Simulation summary

Task: estimate the SevenNet-l3i5+D3(BJ) (machine-learned potential) result for wurtzite BeS (space group No. 186).
Answer: lowest Γ-point phonon frequency excluding acoustic modes (imaginary reported as negative) 148.3 cm-1

Q: What does r2SCAN meta-GGA give for M-type LuTaO4 (space group C2/c) (-0.8% biaxial strain in the (001) plane)?
A: The lowest Γ-point phonon frequency excluding acoustic modes (imaginary reported as negative) is 108.4 cm-1, the average ε∞ is 4.429 and the n_avg (long-wavelength limit, mean over directions) is 2.105.
Experiment gives unstrained LuTaO4 (M'-type fergusonite, P2/a, P2/c) an electronic permittivity of 4.18 (ceramic, 300 K, infrared reflectivity fit).

Q: What does HSE06 hybrid DFT give for cadmoselite (CdSe) (+2% biaxial strain in the (10-10) plane, other dimensions held)?
A: The lowest Γ-point phonon frequency excluding acoustic modes (imaginary reported as negative) is 39.88 cm-1.

Task: estimate the rev-vdW-DF2 result for Ag1 Bi1 Sr1 (space group No. 186).
Answer: lowest Γ-point phonon frequency excluding acoustic modes (imaginary reported as negative) 52.53 cm-1

Task: estimate the BEEF-vdW result for Al1 B1 Hf1 Ti2 (space group No. 123) (on the lattice of HfTi2InB).
Answer: lowest Γ-point phonon frequency excluding acoustic modes (imaginary reported as negative) 148.5 cm-1

Q: What does PET-MAD-S 1.6 (machine-learned potential) give for As2 Si1 Zn1 (space group No. 160)?
A: The lowest Γ-point phonon frequency excluding acoustic modes (imaginary reported as negative) is 65.16 cm-1.

Q: What does r2SCAN meta-GGA give for Mg5 S3 Se2 (space group No. 8) (-2.4% biaxial strain in the (001) plane)?
A: The lowest Γ-point phonon frequency excluding acoustic modes (imaginary reported as negative) is 63.66 cm-1, the average ε∞ is 3.986 and the n_avg (long-wavelength limit, mean over directions) is 1.997.

Task: estimate the HSE06 hybrid DFT result for InHgBi2Sb2 (space group Pm).
Answer: lowest Γ-point phonon frequency excluding acoustic modes (imaginary reported as negative) 26.27 cm-1

Q: What does HSE06 hybrid DFT give for Nb1 Pt2 (space group No. 71) (+3% uniaxial strain along [010], other dimensions held)?
A: The lowest Γ-point phonon frequency excluding acoustic modes (imaginary reported as negative) is 96.96 cm-1.

Task: estimate the DFT (PBEsol) result for In1 N4 Sc2 Y1 (space group No. 47).
Answer: lowest Γ-point phonon frequency excluding acoustic modes (imaginary reported as negative) 102.7 cm-1

Task: estimate the DFT (PBEsol) result for Ni2 Ti3 Zn3 (space group No. 189).
Answer: lowest Γ-point phonon frequency excluding acoustic modes (imaginary reported as negative) 117.1 cm-1

Q: What does DFT (PBEsol) give for Ba2 Bi1 O6 Sc1 (space group No. 148)?
A: The lowest Γ-point phonon frequency excluding acoustic modes (imaginary reported as negative) is 15.41 cm-1, the average ε∞ is 5.181 and the n_avg (long-wavelength limit, mean over directions) is 2.276.

Q: What does DFT (PBEsol) give for Cu2CoSnS4 (space group I-42m) (remark: not the ground state)?
A: The lowest Γ-point phonon frequency excluding acoustic modes (imaginary reported as negative) is 76.54 cm-1.

Q: What does DFT (PBEsol) give for Hg3S2Se (space group Pmn21)?
A: The lowest Γ-point phonon frequency excluding acoustic modes (imaginary reported as negative) is 18.94 cm-1, the lattice thermal conductivity (κxx + κyy + κzz)/3 at 300 K is 0.871 W m⁻¹ K⁻¹ and the orientation-averaged phonon thermal conductivity at 300 K for isotopically pure material is 0.873 W m⁻¹ K⁻¹.

Q: What does r2SCAN meta-GGA give for Bi1 Ge2 Sb1 Se5 (space group No. 8) (+1% uniaxial strain along [100])?
A: The lowest Γ-point phonon frequency excluding acoustic modes (imaginary reported as negative) is -77.28 cm-1.

Task: estimate the DFT (PBEsol) result for Al2 In1 N3 (space group No. 44) (+3.6% biaxial strain in the (001) plane).
Answer: lowest Γ-point phonon frequency excluding acoustic modes (imaginary reported as negative) 175.1 cm-1, lattice thermal conductivity (κxx + κyy + κzz)/3 at 300 K 65.19 W m⁻¹ K⁻¹ and orientation-averaged phonon thermal conductivity at 300 K for isotopically pure material 65.44 W m⁻¹ K⁻¹

Q: What does r2SCAN meta-GGA give for Cs1 La1 S2 (space group No. 166)?
A: The lowest Γ-point phonon frequency excluding acoustic modes (imaginary reported as negative) is 54.73 cm-1, the lattice thermal conductivity (κxx + κyy + κzz)/3 at 300 K is 2.910 W m⁻¹ K⁻¹, the lattice thermal conductivity κ⊥ (normal to c) at 300 K is 3.329 W m⁻¹ K⁻¹, the κL along the c axis at 300 K is 2.072 W m⁻¹ K⁻¹ and the orientation-averaged phonon thermal conductivity at 300 K for isotopically pure material is 2.915 W m⁻¹ K⁻¹.

Q: What does DFT (PBEsol) give for Mg2Zn2S3Se (space group P3m1) (+2% uniaxial strain along [11-20], other dimensions held)?
A: The lowest Γ-point phonon frequency excluding acoustic modes (imaginary reported as negative) is 40.71 cm-1, the average ε∞ is 5.329 and the n_avg (long-wavelength limit, mean over directions) is 2.308.

Q: What does HSE06 hybrid DFT give for Zr4O (space group Pm-3m)?
A: The lowest Γ-point phonon frequency excluding acoustic modes (imaginary reported as negative) is 163.4 cm-1.

Task: estimate the DFT (PBEsol) result for N2 Zn2 Zr1 (space group No. 164).
Answer: lowest Γ-point phonon frequency excluding acoustic modes (imaginary reported as negative) 54.81 cm-1

Task: estimate the HSE06 hybrid DFT result for K2ThCu2S4 (space group C2/m).
Answer: lowest Γ-point phonon frequency excluding acoustic modes (imaginary reported as negative) 70.95 cm-1

Task: estimate the DFT (PBEsol) result for chalcopyrite ZnSiN2 (at 15 GPa).
Answer: lowest Γ-point phonon frequency excluding acoustic modes (imaginary reported as negative) 181.4 cm-1, average ε∞ 5.127, n_avg (long-wavelength limit, mean over directions) 2.264 and Δn (ne − no) -0.031
Experiment gives ZnSiN2 (Pna21) a refractive index of 2.205 (film, at 676.4 nm, along c, TE max guided mode, assumed to be n_z).

Task: estimate the DFT (PBEsol) result for Bi1 O5 V1 (space group No. 15) (+0.75% biaxial strain in the (001) plane).
Answer: lowest Γ-point phonon frequency excluding acoustic modes (imaginary reported as negative) 33.06 cm-1

Q: What does DFT (PBEsol) give for C1 Ge4 Si5 (space group No. 160)?
A: The lowest Γ-point phonon frequency excluding acoustic modes (imaginary reported as negative) is 60.07 cm-1.